Simulation summary

| compound | space group | system | method | remark | result | expt. |
|---|---|---|---|---|---|---|
| TiSiO$_4$ (titanium orthosilicate) | Cmmm, no. 65 | (0 1 0) surface, 15.9 Å thick layer | DFT (PBE) | - | computed bandgap energy 0.94 eV | - |
| Zr3CN2 | P-3m1 | neutral Zr vacancy (site 3 of 3), 36-atom cell, from the pure elements | DFT-LDA | doubtful: it includes the strain energy of another functional's geometry | energy of formation 4.42 eV | - |
| W$_2$SSe$_3$ | Pmn2$_1$, no. 31 | neutral W vacancy (VW) (next to 3 S and 3 Se), 24-atom supercell, elemental reference states | rev-vdW-DF2 | - | energy of formation 4.91 eV | - |
| Zn2SSe | P3m1 | - | DFT (PBEsol) | - | computed largest eigenvalue gap in the neighborhood of the Fermi level 1.414 eV; computed energy of the lowest unoccupied state relative to the highest occupied state 1.414 eV | - |
| (11-20) InGaAsBi surface | R3m, no. 160 | 4.5 Å thick layer | PET-OMat-S+D3(BJ) (machine-learned potential) | - | surface formation energy 0.49 J m⁻² | - |
| TaNbC | P3m1, no. 156 | - | r2SCAN meta-GGA | - | lowest zone-center optical phonon frequency (negative if imaginary) 143.9 cm^-1 | - |
| (0 0 1) TiPtSi surface | Pnma, no. 62 | 14.7 Å thick layer | DFT-LDA | - | work function φ 4.22 eV | - |
| rock-salt potassium fluoride | - | - | r2SCAN meta-GGA | doubtful: it includes the strain energy of another functional's geometry | ΔE$_f$ -2.94 eV per atom | formation enthalpy = -567.3 kJ/mol, or -2.94 eV/atom (298 K) |
| HgZnS$_2$ | R3m, no. 160 | neutral Zn on the Hg site (ZnHg), 28-atom supercell, elemental reference states | DFT-LDA | doubtful: it includes the strain energy of another functional's geometry | energy of formation -0.91 eV | - |
| Sb$_4$S$_3$Te$_3$ | P-1, no. 2 | neutral native S interstitial ($\mathrm{S_{i}}$), 30-atom supercell, elemental reference states | MACE-MPA-0+D3(BJ) (machine-learned potential) | - | energy of formation 1.50 eV | - |
| Pb$_2$Si$_3$Ge$_5$ | I-4m2, no. 119 | P substituting for Ge (PGe) (site 1 of 3), 10% P doping | r2SCAN meta-GGA | - | average DOS within approximately ±0.4 eV of the Fermi level 0.180 states/eV per atom | - |
| (1 0 0) In$_5$P$_3$Sb$_2$ surface | I-4m2, no. 119 | 8.7 Å thick layer | DFT (PBEsol) | - | valence band maximum below the vacuum level 4.69 eV | - |
| (1 0 0) RuIrCo surface | Imm2, no. 44 | 4.0 Å thick layer | DFT (PBE) | - | work function φ 4.54 eV | - |
| (0001) hcp cobalt surface | - | 7.9 Å thick layer | DFT (PBE) | - | average DOS within approximately ±0.2 eV of the Fermi level 0.769 states/eV per atom; spin polarization near the Fermi level -60.34 %; maximum local spin moment 1.763 μB | - |
| Hg$_5$Se$_2$Te$_3$ | Imm2, no. 44 | - | Stillinger-Weber (force field) | - | volume per atom 31.4 Å3/atom | - |
| hexagonal YH$_3$O$_3$ | P6$_3$/m, no. 176 | - | SevenNet-l3i5+D3(BJ) (machine-learned potential) | - | volume per atom 8.6 Å3/atom | volume = 8.59 Å³/atom (diffraction) |
| (11-20) InAlAs$_2$ surface | P3m1, no. 156 | 8.3 Å thick layer | DFT (PBEsol) | - | valence band maximum below the vacuum level 5.31 eV | - |
| Sc$_4$InN$_5$ | C2/m, no. 12 | - | r2SCAN+SOC | doubtful: it includes the strain energy of another functional's geometry | ΔE$_f$ -1.72 eV per atom | - |
| (1 0 0) In$_2$GaP$_3$ surface | I-4m2, no. 119 | 8.1 Å thick layer | WC | - | surface formation energy 0.73 J m⁻² | - |
| Na$_2$Zn$_2$O$_3$ | P4$_3$2$_1$2, no. 96 | N substituting for O (NO) (4-fold site), site fraction 1/12 | r2SCAN meta-GGA | doubtful | maximum local spin moment 0.563 μB | - |
| Sn$_3$SiS$_4$Se$_4$ | P1, no. 1 | - | MACE-MPA-0 (machine-learned potential) | - | Hill shear modulus 9.35 GPa; Young's modulus (Voigt–Reuss–Hill average) 23.08 GPa; maximum zone-centre vibrational frequency of the computational cell 469.6 cm^-1; mixing energy relative to SiSSe and SnSSe in the P1 structure -21.18 meV atom⁻¹ | - |
| LuN | Fm-3m | - | DFT (PBE) | - | lattice parameter along the a axis 4.752 Å; ρ$_{calc}$ 11.70 g/cm3; nearest-neighbor distance averaged over all atoms 2.376 Å; shortest interatomic distance 2.376 Å | a = 4.76 Å (NaCl type), density = 11.59 g/cm³ (cubic, theoretical density) |
| SnSi9 | Cm | - | r2SCAN meta-GGA | - | computed energy of the lowest unoccupied state relative to the highest occupied state 0.060 eV | - |
| skutterudite cobalt triantimonide | - | - | vdW-DF2 | - | computed energy of the lowest unoccupied state relative to the highest occupied state 0.057 eV | - |